Computed values

DFT (r2SCAN) gives ScTiTaNbCN3 [P3m1] a calculated VBM–CBM gap of 0.00 eV.

DFT (r2SCAN) gives Pb2SnF6 [P4/nmm] a calculated VBM–CBM gap of 3.67 eV.

In the lab, Ca3WO6 (P21/c) shows a band gap of 3.6 eV (powder, diffuse reflectance). DFT (r2SCAN) gives double perovskite Ca3WO6 a calculated VBM–CBM gap of 3.64 eV.

HSE06+D3 predicts that CNCl [Pmmn] has a calculated VBM–CBM gap of 7.39 eV.